Computed values

Formula; Space group; Case; Theory; Remark; Result; expt.
AuBiO4; I-4, tetragonal; -; optB88-vdW; doubtful; directionally averaged hole effective mass (harmonic mean) 2.122 m_0; -
AuHfPd2; Fmmm, orthorhombic; -; PET-OMAD-S (machine-learned potential); -; volume 16.2 A^3/atom; -
ordered Mg0.25Cd0.5Hg0.25Te; Pm, monoclinic; -; r²SCAN; -; ΔEf -0.59 eV/atom; -
Fe3La2Si6Y; C2/m, monoclinic; -; r²SCAN; -; "unit-cell parameter a 6.779 Å; unit-cell parameter b 11.73 Å; lattice parameter c 5.742 Å; mass density 5.558 g/cm^3; ⟨dNN⟩ 2.505 Å; conventional-cell β 113.1 degrees"; -
LaLi2ScTe4; P2/m, monoclinic; -; PET-MAD-S 1.6 (machine-learned potential); -; ΔEf -1.48 eV/atom; -
AlBeGaSe4; I-4, tetragonal; ε_biax = +0.8% in the (001) plane; PET-OMAD-S (machine-learned potential); -; "E(ε) − E(0) 0.594 meV atom⁻¹; mean biaxial stress (tension positive) 0.536 GPa"; -
Au2Cl6CsRh; R-3, rhombohedral; -; revTPSS; doubtful: it includes the strain energy of another functional's geometry; ΔEf -0.57 eV/atom; -
ordered LuTa0.5Nb0.5O4; P2, monoclinic; -; EV93; -; directionally averaged hole effective mass (harmonic mean) 1.895 m_0; -
Bi3CdN; Pm-3m, cubic; -; HSE06; -; lowest optical phonon frequency at Γ (imaginary shown as negative) -200.0 cm^-1; -
ordered Mg0.5Hg0.5S; R3m, rhombohedral; under an applied pressure of 1 GPa; r²SCAN; -; "lowest optical phonon frequency at Γ (imaginary shown as negative) 43.36 cm^-1; directionally averaged lattice thermal conductivity κL at 300 K 3.027 W/mK; basal-plane (⊥ c) lattice thermal conductivity at T = 300 K 3.926 W/mK; c-axis κ_lat at 300 K 1.230 W/mK; direction-averaged lattice contribution to the thermal conductivity at 300 K with every element isotopically pure 3.074 W/mK"; -
Co4SnZr; F-43m, cubic; -; r²SCAN; -; volume 13.9 A^3/atom; -
GeSi3; Pmma; +2% uniaxial strain along [100], other dimensions held; LDA; -; calculated direct band gap 0.262 eV; -
AuBaCaGa; R3m, rhombohedral; -; PBEsol; doubtful; mean magnitude of the group velocity on the Fermi surface 3.466 10⁵ m/s; -
ordered Sn0.125Ge0.875; P-4m2, tetragonal; -; HSE12; -; calculated direct band gap 0.539 eV; Sn0.125Ge0.875 (alloy, Fd-3m): band gap 0.46 eV (film, 295 K, photoluminescence peak)
AgH4MoNSe4; I-4, tetragonal; -; rVV10; -; lowest optical phonon frequency at Γ (imaginary shown as negative) -171.7 cm^-1; -
Ni8Ru; I4/mmm, tetragonal; -; PBEsol; -; "elastic stiffness constant C13 190.1 GPa; elastic stiffness constant C33 325.0 GPa; elastic stiffness constant C44 152.2 GPa; highest spin magnetic moment among all atomic sites 0.976 Bohr magnetons; Voigt-Reuss-Hill Poisson ratio ν_VRH 0.299; polycrystalline P-wave velocity 6.250 km s⁻¹"; -